DFT results

Calculations on high-temperature copper(I) cyanide with HSE yield a calculated VBM–CBM gap of 3.83 eV.

With HSE, we obtain for Ag4Cl5Rb (I-4, no. 82) a calculated VBM–CBM gap of 3.17 eV.

Calculations on MoSBr (F-43m) with HSE yield a calculated VBM–CBM gap of 1.83 eV.

Calculations on BrCl2MgTl (P4/mbm, no. 127) with HSE yield a calculated VBM–CBM gap of 4.34 eV.

Calculations on AgAuBr3Cl (Cc, no. 9) with HSE yield a calculated VBM–CBM gap of 1.42 eV.

Calculations on ScIn (Pm-3m) with GGA-PBE yield a calculated VBM–CBM gap of 0.00 eV.

With r2SCAN+rVV10, we obtain for Ag3BiI6 (C2/m) a calculated VBM–CBM gap of 1.58 eV.

Calculations on BiHg3I3 (P31m, no. 157) with G0W0 with spin-orbit coupling yield a calculated VBM–CBM gap of 1.38 eV.

Calculations on Cl13Cs3Lu2Zn2 (C2, no. 5) with HSE yield a calculated VBM–CBM gap of 5.69 eV.

With GGA-PBE, we obtain for CeNi6In3 (P6/mmm) a calculated VBM–CBM gap of 0.00 eV.

Calculations on AgBr3Sn (R3c, no. 161) with HSE yield a calculated VBM–CBM gap of 3.07 eV.

With HSE, we obtain for Hf2MgO5 (C2/m, no. 12) a calculated VBM–CBM gap of 5.60 eV.

With HSE, we obtain for KO3Te (Fm-3m, no. 225) a calculated VBM–CBM gap of 0.54 eV.

Calculations on ZnSc2S4 (Fd-3m) with HSE06+D3 yield a calculated VBM–CBM gap of 1.50 eV. Experiment gives it a band gap of 2.1 eV (powder, 300 K, optical).

With GW (G₀W₀@r2SCAN), we obtain for arsenopyrite-type RuSbTe (P21/c) (start: r²SCAN) a calculated VBM–CBM gap of 1.15 eV. In experiments on it, the band gap is 0.5 eV.

With r²SCAN, we obtain for CdEuHSb (P4/nmm, no. 129) a calculated VBM–CBM gap of 0.00 eV.

With HSE, we obtain for sulvanite Cu3NbS4 (P-43m) a calculated VBM–CBM gap of 2.63 eV.

With HSE06 with spin-orbit coupling, we obtain for spinel Se4Y2Zn a calculated VBM–CBM gap of 0.87 eV.

Calculations on delafossite CoCuO2 with HSE yield a calculated VBM–CBM gap of 2.45 eV.

Calculations on Br6Na2Ti (R-3, no. 148) with HSE yield a calculated VBM–CBM gap of 2.65 eV.

Calculations on AlNaS2 (I-42d, no. 122) with HSE yield a calculated VBM–CBM gap of 4.78 eV.

With r²SCAN, we obtain for Sc3ZrSi4 (Pmm2) a calculated VBM–CBM gap of 0.00 eV.

Calculations on chromium tantalate (Cmmm, no. 65) with r2SCAN+U+rVV10 yield a calculated VBM–CBM gap of 1.35 eV. In experiments on CrTaO4 (alloy, P42/mnm), the band gap is 2.82 eV (UV-vis diffuse reflectance).

Calculations on PbHfF6 (Cmme) with r²SCAN yield a calculated VBM–CBM gap of 5.71 eV.